Simulation summary

hybrid DFT (HSE06) gives Pt2TiSe4Te2 (P-3m1, no. 164) a calculated energy gap of 0.00 eV.

PBEsol+SOC gives half-Heusler HfPdSn (F-43m) (at 1 GPa) a calculated energy gap of 0.39 eV.

evGW0@r²SCAN predicts that Sr3Ba3SSe3Te2 (Cm, no. 8) has a calculated energy gap of 3.10 eV.

LDA+U predicts that Hf2PdAg (P4/mmm) has a calculated energy gap of 0.00 eV.

DFT (PBEsol) predicts that AlCuPtNi (Pmmm, no. 47) (in the AgPtCuAl lattice) has a calculated energy gap of 0.00 eV.

r²SCAN50 gives CdMg3TeS3 (R3m, no. 160) (uniaxially strained by +1% along [11-20]) a calculated energy gap of 4.81 eV.

MN12-L predicts that TaW2Si2C5 (P3m1, no. 156) has a calculated energy gap of 0.00 eV.

HSEsol predicts that InS (R3m) (-3.6% biaxial strain in the (0001) plane, other dimensions held) has a calculated energy gap of 2.13 eV. When unstrained InS (Pnnm) is measured, the band gap is 1.9 eV (single crystal, 300 K, optical measurements).

rVV10 gives Pt2NbS3Se3 (Cm, no. 8) a calculated energy gap of 0.00 eV.

SCAN+rVV10 predicts that Y2CoPdC (P4/mmm) has a calculated energy gap of 0.00 eV.

DFT (PBEsol) gives LuF3 (Pm-3m, no. 221) (initial space group R-3c) a calculated energy gap of 6.22 eV.

hybrid DFT (HSE06) predicts that RhMgAgH6 (F-43m, no. 216) (in the NaMgRhH6 lattice) has a calculated energy gap of 3.11 eV.